Within DFT (PBEsol), InGa₂AlO₆ in #15 is found to have a B0 of 172 GPa.
Nb3As in Pm-3n was studied in DFT (r2SCAN), where its volumetric mass density equals 8.72 g cm⁻³, its signed distance to the hull of all other phases (positive above) equals 79 meV per atom, its atomisation energy per atom equals 5.95 eV/atom and its density of states at the Fermi energy equals 0.36 per eV per atom.
Ti₂CAs in #194 was studied in DFT (r2SCAN), where its smallest principal value of the phonon-limited resistivity tensor at 300 K equals 30.49 micro-ohm cm.
Within Boltzmann equation in r2SCAN, with Ru's mass set to 190.2, Ca₂RuH₆ in #225 (temperature: 300, mass of: Ru, mass: 190.2) is found to have a coherence fraction κC/(κP + κC) at 300 K from r2SCAN BTE calculations with one element's mass modified of 1.66 %, a four-phonon contribution to the total scattering rate of heat-carrying phonons at 300 K with one element's mass modified (BTE, r2SCAN) of 10.7 %, a phonon mean free path at 50% cumulative lattice thermal conductivity at 300 K (BTE, r2SCAN, one element's mass changed) of 31.1 nm, a κL along a at 300 K (BTE, r2SCAN, one element's mass modified) of 13.60 W m⁻¹ K⁻¹, a b-axis lattice thermal conductivity at 300 K (BTE, r2SCAN) with the atomic mass of one element changed of 13.60 W m⁻¹ K⁻¹ and a κL along c at 300 K (r2SCAN BTE, mass of one atomic species changed) of 13.60 W m⁻¹ K⁻¹.
Cd2TeSe in P-4m2 was studied in G0W0 from r2SCAN, where its p-type Fermi surface complexity factor Nv*K* from G0W0 equals 0.9, its hole mass mh at the G_0W_0 level (min. over directions) equals 0.45 m_e, its G₀W₀ quasiparticle hole mass in the direction of largest mass equals 0.68 m_e, its assured G₀W₀ valence-band complexity factor equals 0.9 and its assured m*_DOS,h (G₀W₀) equals 0.46 m_e.
Within r2SCAN, with HSE06's ε∞, MgFeGaO4 in P4122 is found to have a maximum phonon frequency ω_max at Γ (with NAC) of 744 1/cm.
The (211) surface plane of TiPt₈ in #139 was studied in DFT (r2SCAN), where its WF equals 5.01 eV.
HoMnGe in #62 was studied in DFT (r2SCAN), where its volume per atom equals 19.5 Å³/atom. Experimentally, it has a volume of 19.36 Å³/atom (diffraction).